PBEsol gives BiAlS₃ (space group R3c) (at a pressure of 0.5 GPa) a static dielectric constant κ of 30.4.
MACE-MPA-0 (machine-learned potential) gives Cd4SSeTe2 (space group P3m1) (-1% uniaxial strain along [0001]) an average volume per atom of 32.4 Å³ per atom.
PBE+D3(BJ) predicts that MoReS3Se (space group P3m1) (+1.5% uniaxial strain along [1-100]) has an average volume per atom of 17.7 Å³ per atom.
PET-OMat-S (machine-learned potential) gives InGaAlN₃ (space group P3m1) a formation energy from the elements of -0.55 eV atom⁻¹.
PBE+D3 predicts that InTe (space group P63/mmc) (-2.4% biaxial strain in the (0001) plane) has an average volume per atom of 35.9 Å³ per atom. In experiments on unstrained InTe (Fm-3m), the volume is 29.22 Å³/atom (diffraction).
PET-OMAD-S (machine-learned potential) gives Sn₂SbI (space group P6̄m2) a K0 of 34 GPa.
LDA predicts that HfTaSi₂ (space group Pmmm) has a density ρ of 10.86 g/cm^3, a ⟨dNN⟩ of 2.625 Å, a cell length a of 3.654 Å, a b lattice parameter of 3.770 Å, a unit cell dimension c of 4.616 Å and a ⟨d⟩ from the Hf site to its 12 NNs of 2.849 Å.
r²SCAN predicts that Cu2S (space group P43212) (+0.5% uniaxial strain along [110]) has a calculated band gap of 0.88 eV. As measured, unstrained Cu2S (phase not stated) has a band gap of 1.2 eV (0 K).
SevenNet-l3i5 (machine-learned potential) predicts that KLiNb2O6 (space group R32) has a formation energy from the elements of -2.38 eV atom⁻¹.
PBEsol gives GdGa₂AlO₆ (space group R3) (+0.75% uniaxial strain parallel to [0001]) a largest single-site spin moment (m_max) of 6.780 μB, a strain energy of 0.329 meV/atom and a longitudinal stress in uniaxial tension (+) or compression (−) of 1.652 GPa.
r²SCAN predicts that TiTaAlC (space group P6₃mc) (remark: doubtful) has an energy relative to the P3̄m1 ordering with 0% unlike pairs of -32.56 meV/atom.
PET-OMAD-S (machine-learned potential) predicts that MoSeTe (space group P6₃mc) (remark: doubtful: it includes the strain energy of another functional's geometry) has an energy difference ΔE with respect to the P6̄m2 ordered configuration of -7.679 meV/atom.